r2SCAN run on monoclinic HfO₂ in P2₁/c finished: average volume per atom = 11.4 A^3/atom [experimental value: volume 11.53 Å³/atom (diffraction)]
PBE run on trigonal NaAgBr₂ in P3m1, on the lattice of NaAgCl2 finished: electron effective mass m* = 0.27 mₑ
PET-OMat-S (machine-learned potential) run on Ti2TaMoRu4 in P4/mmm finished: average volume per atom = 15.1 A^3/atom
PET-MAD-S 1.6+D3(BJ) (machine-learned potential) run on InGa3Al2P6 in R3, -0.5% uniaxial strain along [1-100] finished: average volume per atom = 20.8 A^3/atom